DFT results

Task: estimate the PW91 result for the (112̄0) facet of AlInN₃Sc [P3m1] (d_slab = 4.7 Å) (remark: doubtful: it includes the strain energy of another functional's geometry).
Answer: surface energy 2.29 J/m²

Task: estimate the AM05 result for phosphorus substituting for boron (P_B) in perovskite-type BLaRh₃ (1 of 8 replaced) (remark: doubtful).
Answer: mean density of states in a window of roughly ±0.4 eV centred on EF 0.470 states/eV per atom

Q: What does vdW-DF-C09 give for the (100) facet of NRuW [P4/nmm] (d_slab = 5.7 Å) (remark: doubtful: the cells may differ in a second way, such as a distortion that only some of them made, so their differences needn't come from the stated change)?
A: The mean density of states in a window of roughly ±0.2 eV centred on EF is 0.870 states/eV per atom.

Task: estimate the PBE+D3(BJ) result for the (112̄0) facet of Al₂AsP [P3m1] (d_slab = 5.9 Å).
Answer: EA 4.46 eV

Task: estimate the PBEsol+D3 result for the neutral zinc vacancy (V_Zn) (site 1 of 2) in CdO₂Zn [P3m1] (32-atom supercell) (remark: doubtful: the moment doesn't fit the electron count, so bands are partly filled on this k-mesh).
Answer: total spin magnetic moment of the cell 1.763 μB and largest single-site spin moment (m_max) 0.365 μB

Q: What does SevenNet-0 (machine-learned potential) give for Al substituting for Si (site 1 of 2) in HfZrSi2O8 [I-4m2] (1 in 6)?
A: The substitution energy E_sub is 2.21 eV.

Task: estimate the HSE06 result for yttrium substituting for lanthanum (Y_La) in LaNO₂Ti [I2₁2₁2₁] (1 of 6 replaced).
Answer: computed max. energy gap near EF 2.530 eV and computed highest occupied to lowest unoccupied eigenvalue gap 2.530 eV

Q: What does AM05 give for As₂BGa [R3m] (remark: doubtful: it includes the strain energy of another functional's geometry)?
A: The formation enthalpy is 0.05 eV per atom.

Q: What does LDA give for ClNOs₂P₂ [Pc]?
A: The atomic volume is 13.6 A^3/atom.

Task: estimate the PET-OMat-S (machine-learned potential) result for Ti2TaPd3Ge3 [Amm2].
Answer: atomic volume 15.9 A^3/atom

Task: estimate the SevenNet-0 (machine-learned potential) result for CGe₂Si₃ [I4̄m2] (remark: doubtful: it relaxed to a cell whose proportions differ from the given one's by over 8%).
Answer: atomic volume 16.8 A^3/atom

Q: What does r²SCAN give for the (010) facet of HfO₄W [Pmmm] (d_slab = 10.3 Å) (remark: doubtful: it includes the strain energy of another functional's geometry)?
A: The surface energy is 1.34 J/m².

Task: estimate the GGA-PBE result for the neutral indium vacancy (V_In) in AlInO₃ [P6₃/mmc] (30-atom supercell).
Answer: total spin magnetic moment of the cell 2.998 μB and largest single-site spin moment (m_max) 0.278 μB

Q: What does GGA-PBE give for Au₂P₂Pb [Cmcm]?
A: The unit-cell parameter a is 3.315 Å, the b is 11.54 Å and the unit-cell parameter c is 11.33 Å.
Measurements on it find a = 3.236, b = 11.371, c = 11.218 Å (X-ray diffraction, on the paper's own axes).

Q: What does r²SCAN give for neutral antisite hafnium on the titanium sublattice (Hf_Ti) in HfN₄NbTi₂ [P1̄] (32-atom supercell) (remark: doubtful: the cells may differ in a second way, such as a distortion that only some of them made, so their differences needn't come from the stated change)?
A: The mean density of states in a window of roughly ±0.4 eV centred on EF is 0.350 states/eV per atom.

Task: estimate the SCAN result for CdCl₄Li₂ [Fd3̄m] (remark: doubtful: it includes the strain energy of another functional's geometry).
Answer: formation enthalpy -1.76 eV per atom

Task: estimate the MACE-MPA-0 (machine-learned potential) result for the (101̄1) facet of As₂Pt [P3̄m1] (d_slab = 15.7 Å).
Answer: surface energy 0.36 J/m²

Q: What does GGA-PBEsol give for the (110) facet of Ge₄NbTi [F222] (d_slab = 8.6 Å)?
A: The average nearest-neighbour interatomic distance is 2.583 Å, the height difference between the highest and lowest nuclei in the film is 7.724 Å and the closest atom–atom distance is 2.527 Å.

Task: estimate the GGA-PBE result for antifluorite K₂Se [Fm3̄m].
Answer: incompressibility 16 GPa

Task: estimate the GGA-PBEsol result for MoS₂Te₂W [P3m1].
Answer: computed highest occupied to lowest unoccupied eigenvalue gap 0.000 eV

Q: What does GGA-PBEsol give for a slab model of the (010) surface of ClKO₃ (~11 Å thick, outermost O replaced by S)?
A: The E_vac − E_VBM is 6.30 eV.

Q: What does LDA give for MoReS₇SeW₂ [Pm] (remark: doubtful: it includes the strain energy of another functional's geometry)?
A: The W₂Mo₂S₇Se–W₂Re₂S₇Se mixing energy (Pm endmembers as reference) is -2.814 meV per atom.

Q: What does PET-OMat-S (machine-learned potential) give for the (100) facet of CCsNS [Pnma] (d_slab = 7.9 Å)?
A: The surface energy is 0.07 J/m².

Q: What does GGA-PBEsol give for the (111) facet of Au (d_slab = 4.7 Å)?
A: The average nearest-neighbour interatomic distance is 2.886 Å, the height difference between the highest and lowest nuclei in the film is 2.453 Å and the closest atom–atom distance is 2.886 Å.

Q: What does WC give for the (001) surface of Nb [Im-3m] (19.6 Å film) (remark: doubtful: it includes the strain energy of another functional's geometry)?
A: The surface energy is 2.58 J/m².
Measurements on Nb (Im-3m) find a mean surface energy of 2.1 J/m² (high temperature, near melting point).

Task: estimate the GGA-PBE result for Cd₃S₂Te [P3̄m1].
Answer: atomic volume 23.3 A^3/atom

Task: estimate the PBEsol+D3(BJ) result for MgZn3O4 [P-43m].
Answer: incompressibility 133 GPa

Task: estimate the PBE0@PBE result for the (010) facet of O₅Ta₂ [Cmmm] (d_slab = 6.6 Å).
Answer: EA 2.84 eV
Measurements on O5Ta2 (phase not stated) find an electron affinity of 3.2 eV.

Task: estimate the GGA-PBE result for the (110) facet of FeSbV [F4̄3m] (d_slab = 8.2 Å) (remark: doubtful).
Answer: largest single-site spin moment (m_max) 1.427 μB

Task: estimate the GGA-PBE result for Br₃RbSn [R3̄m].
Answer: atomic volume 40.4 A^3/atom

Task: estimate the r²SCAN result for silicon substituting for indium (Si_In) in InP₂Tl [Cm] (-2% biaxial strain in the (112̄0) plane (cubic {110}), 1 in 9 substituted).
Answer: substitution energy E_sub 1.12 eV

Q: What does GGA-PBEsol give for Zn substituting for Bi (site 2 of 2) in MgBi2TiS6 [R3] (1 in 6) (remark: doubtful)?
A: The total spin magnetic moment of the cell is 0.237 μB and the largest single-site spin moment (m_max) is 0.014 μB.